Calculated properties

Task: estimate the HSE06@PBE result for thortveitite-type In₂Ge₂O₇ [No. 12].
Answer: calculated band gap 3.44 eV
Experiment gives it a band gap of 4.43 eV.

Task: estimate the r2SCAN meta-GGA result for cubic SrBa₃O₄ [No. 221] (remark: doubtful: it includes the strain energy of another functional's geometry).
Answer: energy of mixing from BaO and SrO in the Fm-3m structure 41.81 meV/atom

Task: estimate the DFT (PBEsol) result for a neutral H vacancy in NaH6Al3Se2O14 [R-3m] (26-atom cell, from the pure elements).
Answer: defect formation energy 3.22 eV

Q: What does DFT (PBEsol) give for Mo substituting for Ta in TaNbO5 [Pm] (1 in 4) (remark: doubtful)?
A: The substitution energy is 3.45 eV.

Q: What does DFT (PBE) give for trigonal GeCSi₂O₈ [No. 143]?
A: The mean electron mass is 0.82 electron masses.

Q: What does r2SCAN meta-GGA give for a neutral Ba-on-Sr antisite (next to 4 Ba and 4 Sr) in cubic Sr₃Ba [No. 225] (32 atoms/cell)?
A: The density of states within about 0.4 eV of the Fermi level is 1.403 states/eV per atom.

Q: What does DFT-LDA give for Zn on the Al site in rhombohedral AlInO₃ [No. 161] (substitution level 1/8)?
A: The lattice constant a is 5.133 Å, the lattice constant c is 13.33 Å, the mean distance from the doped site to its 6 nearest neighbours is 2.043 Å and the change in volume per atom is 1.811 %.

Q: What does GLLB-SC give for tetragonal SnSi₂Ge₃ [No. 119]?
A: The calculated band gap is 0.51 eV.

Q: What does DFT (PBEsol) give for the (0001) face of rhombohedral Bi [No. 166] (11.6 Å thick film) (remark: doubtful)?
A: The work function is 4.23 eV.
As measured, Bi (R-3m) has a work function of 4.22 eV (photoelectric).

Q: What does DFT (PBE) give for the (0001) face of trigonal NiFe₂ [No. 164] (9.8 Å thick film)?
A: The density of states within about 0.2 eV of the Fermi level is 1.173 states/eV per atom, the spin polarisation near the Fermi level is -76.61 % and the largest spin moment on one atom is 3.010 μB.

Q: What does HSE06 hybrid DFT give for rhombohedral Zn₂Cd₂TeSe₃ [No. 160]?
A: The calculated band gap is 1.01 eV.

Task: estimate the rVV10 result for an ultrathin sheet of monoclinic Hf₃S₅Se [No. 8] (2L) (remark: doubtful).
Answer: mean electron mass 0.42 electron masses

Q: What does DFT (PBEsol) give for an ultrathin sheet of HfSe₂?
A: The ionization potential is 5.46 eV.

Task: estimate the PET-OMat-S (machine-learned potential) result for a neutral Sn vacancy (site 2 of 3) in orthorhombic Sn₅Ge₁₁ [No. 25] (tin-rich, 32 atoms/cell).
Answer: defect formation energy 1.97 eV

Task: estimate the DFT (PBEsol) result for a neutral Sc-on-In antisite in orthorhombic InScYN₃ [No. 44] (30 atoms/cell).
Answer: mean outward shift of the defect site's first shell of neighbours -0.069 Å and largest shift of a host atom 0.111 Å

Q: What does DFT-LDA give for neutral F in an interstitial position in monoclinic GaAlB₄N₆ [No. 6] (pure-element reservoirs, 24-atom supercell) (remark: doubtful: it includes the strain energy of another functional's geometry)?
A: The defect formation energy is 2.08 eV.

Q: What does DFT-LDA give for monoclinic Ni₃PdGe₂Si₂ [No. 6]?
A: The density of states within about 0.4 eV of the Fermi level is 0.316 states/eV per atom.

Q: What does DFT (PBE) give for the (0001) face of alpha-Ga₂O₃ [No. 167] (4.5 Å thick film)?
A: The surface energy is 0.96 J/m².

Task: estimate the rVV10 result for rhombohedral GeBi₂Te₄ [No. 160].
Answer: volume 34.1 Å³ per atom
Measurements on GeBi2Te4 (R-3m) find a volume of 29.61 Å³/atom (diffraction).

Q: What does r2SCAN meta-GGA give for monoclinic LiSbS₂ [No. 11]?
A: The volume is 22.0 Å³ per atom.

Task: estimate the DFT (PBEsol) result for the (100) face of orthorhombic TiSe [No. 62] (12.8 Å thick film).
Answer: surface energy 1.77 J/m²

Q: What does DFT-LDA give for tetragonal Ti₂PbBaO₆ [No. 107]?
A: The calculated band gap is 2.06 eV.

Task: estimate the DFT-LDA result for Sb substituting for S (site 1 of 5) in ZnS [Cm] (1 in 15) (remark: doubtful: the moment doesn't fit the electron count, so bands are partly filled on this k-mesh).
Answer: net spin moment of the cell 0.656 μB and largest spin moment on one atom 0.286 μB

Task: estimate the DFT-LDA result for trigonal HfTe₂ [No. 164].
Answer: density of states within about 0.2 eV of the Fermi level 0.312 states/eV per atom and mean Fermi velocity 5.603 10⁵ m/s